| formula | symmetry | expt. | theory | remark | result |
|---|---|---|---|---|---|
| Mo2C | Pbcn, #60 | a = 4.731 Å (powder XRD, on the paper's own axes) | DFT-PBE | - | length of lattice vector a 4.744 angstrom; b-axis length 6.061 angstrom; c-axis length 5.222 angstrom |
| CsCu2I3 | Cmcm, #63 | a = 10.548, b = 13.172, c = 6.097 Å (diffraction, on the paper's own axes) | r²SCAN+D3 | - | length of lattice vector a 10.108 angstrom; b-axis length 13.123 angstrom; c-axis length 6.187 angstrom |
| Tl2Ba2CaCu2O8 | I4/mmm, #139 | a = 3.85, c = 29.318 Å (Tl2212) | vdW-DF-cx | - | length of lattice vector a 3.832 angstrom; c-axis length 29.729 angstrom |
| ScAg2 | I4/mmm, #139 | a = 3.519, c = 8.992 Å (MoSi2 type) | DFT-r2SCAN | - | length of lattice vector a 3.535 angstrom; c-axis length 8.911 angstrom |
| LiSrAlF6 (LiSAF) | - | a = 5.084, c = 10.21 Å (LiCaAlF6 type) | rev-vdW-DF2 | - | length of lattice vector a 5.107 angstrom; c-axis length 10.277 angstrom |
| B2 MgAg | Pm-3m, #221 | a = 3.31 Å (β', powder, 295 K, slightly Ag-rich, 17.34 wt% Mg, X-ray diffraction) | PBE0 | - | length of lattice vector a 3.329 angstrom |
| pyrite-type MnTe2 | - | a = 6.943 Å | optB88-vdW | - | length of lattice vector a 6.654 angstrom |
| MnNi | P4/mmm | a = 2.6, c = 3.55 Å (L1_0, small primitive tetragonal cell) | MS2 | - | length of lattice vector a 2.560 angstrom; c-axis length 3.519 angstrom |
| SbSBr | Pnma | a = 8.26, b = 3.97, c = 9.79 Å (diffraction, on the paper's own axes) | B3LYP | it relaxed far from the starting structure | length of lattice vector a 9.103 angstrom; b-axis length 4.067 angstrom; c-axis length 12.185 angstrom |
| CsCl-type TlI | Pm-3m, #221 | a = 4.2 Å (cP2) | optB88-vdW | - | length of lattice vector a 4.231 angstrom |
| calcite-type ZnCO3 | - | a = 4.653 Å (smithsonite) | DFT-PBE | - | length of lattice vector a 4.711 angstrom; c-axis length 15.264 angstrom |
| tetragonal Nb5Ge3 | - | a = 10.14, c = 5.15 Å (W5Si3 type) | optB86b-vdW | - | length of lattice vector a 10.167 angstrom; c-axis length 5.129 angstrom |
| half-Heusler TiPtSn | - | a = 6.16 Å (diffraction) | DFT-r2SCAN | - | length of lattice vector a 6.190 angstrom |
| Rh2TiSn | I4/mmm, #139 | - | BLYP | - | length of lattice vector a 4.218 angstrom; c-axis length 7.472 angstrom |
| beta-GaS | P6_3/mmc, #194 | a = 3.59, c = 15.44 Å (α, hexagonal) | BEEF-vdW | - | length of lattice vector a 3.658 angstrom; c-axis length 16.465 angstrom |
| marcasite-type RuAs2 | Pnnm, #58 | a = 5.41, b = 6.17 Å (on the paper's own axes) | MS2 | - | length of lattice vector a 5.410 angstrom; b-axis length 6.179 angstrom; c-axis length 2.956 angstrom |
| EuIrGe3 | I4mm, #107 | a = 4.43, c = 10.041 Å (tetragonal BaNiSn3-type, powder XRD) | B3LYP | - | length of lattice vector a 4.533 angstrom; c-axis length 10.189 angstrom |
| tetragonal CeC2 | - | a = 3.875, c = 6.477 Å (diffraction) | rVV10 | - | length of lattice vector a 3.814 angstrom; c-axis length 6.370 angstrom |
| stibnite Sb2S3 | Pnma | a = 11.299, b = 3.831, c = 11.227 Å (diffraction, on the paper's own axes) | B3LYP | - | length of lattice vector a 13.285 angstrom; b-axis length 3.888 angstrom; c-axis length 11.911 angstrom |
| AlB2-type CrB2 | P6/mmm | a = 2.974, c = 3.071 Å (ceramic, 298 K, X-ray powder diffraction) | DFT-HSE06 | - | length of lattice vector a 2.982 angstrom; c-axis length 3.089 angstrom |
| dhcp La | P63/mmc | a = 3.774, c = 12.171 Å (α, hexagonal) | revTPSS | - | length of lattice vector a 3.710 angstrom; c-axis length 11.872 angstrom |
| holmium orthoferrite (HoFeO3) | - | a = 5.591, b = 7.602, c = 5.278 Å (diffraction, on the paper's own axes) | r²SCAN0 | - | length of lattice vector a 5.547 angstrom; b-axis length 7.554 angstrom; c-axis length 5.227 angstrom |
| K3B6O10Cl | R3m, #160 | a = 10.075, c = 8.864 Å (296 K, diffraction) | BLYP | - | length of lattice vector a 10.223 angstrom; c-axis length 9.190 angstrom |
| rock-salt SrTe | Fm-3m, #225 | a = 6.65 Å (rock salt) | revTPSS | - | length of lattice vector a 6.692 angstrom |
| BiTeI | P3m1, #156 | a = 4.31, c = 6.83 Å (CdI2 type (C6)) | DFT-r2SCAN | - | length of lattice vector a 4.396 angstrom; c-axis length 7.272 angstrom |
| TmNi2B2C | I4/mmm, #139 | a = 3.487, c = 10.586 Å (295 K, neutron diffraction) | AM05 | - | length of lattice vector a 3.452 angstrom; c-axis length 10.391 angstrom |
| TiB | Pnma, #62 | a = 6.14, c = 4.57 Å (polycrystal, Debye-Scherrer X-ray powder diffraction, on the paper's own axes) | BEEF-vdW | - | length of lattice vector a 6.108 angstrom; b-axis length 3.051 angstrom; c-axis length 4.559 angstrom |
| KDP-type NH6AsO4 | - | a = 7.694, c = 7.718 Å (tetragonal, paraelectric) | r²SCANh | - | length of lattice vector a 7.564 angstrom; c-axis length 7.804 angstrom |
| ferroelectric NaNO2 | - | a = 3.665, b = 5.358, c = 5.67 Å (diffraction, on the paper's own axes) | rev-vdW-DF2 | - | length of lattice vector a 3.523 angstrom; b-axis length 5.434 angstrom; c-axis length 5.547 angstrom |
| Gd4GaSbS9 | Aea2 | a = 13.573, b = 13.896, c = 14.098 Å (293 K, diffraction, on the paper's own axes) | DFT-PBEsol | - | length of lattice vector a 13.439 angstrom; b-axis length 13.708 angstrom; c-axis length 14.017 angstrom |
| zircon-type ZrSiO4 | - | a = 6.626, c = 5.986 Å (diffraction) | DFT-r2SCAN | - | length of lattice vector a 6.615 angstrom; c-axis length 5.980 angstrom |
| BiO(IO3) | Pca2_1, #29 | a = 5.658, b = 11.039, c = 5.748 Å (296 K, diffraction, on the paper's own axes) | DFT-HSE06 | - | length of lattice vector a 5.675 angstrom; b-axis length 11.207 angstrom; c-axis length 5.755 angstrom |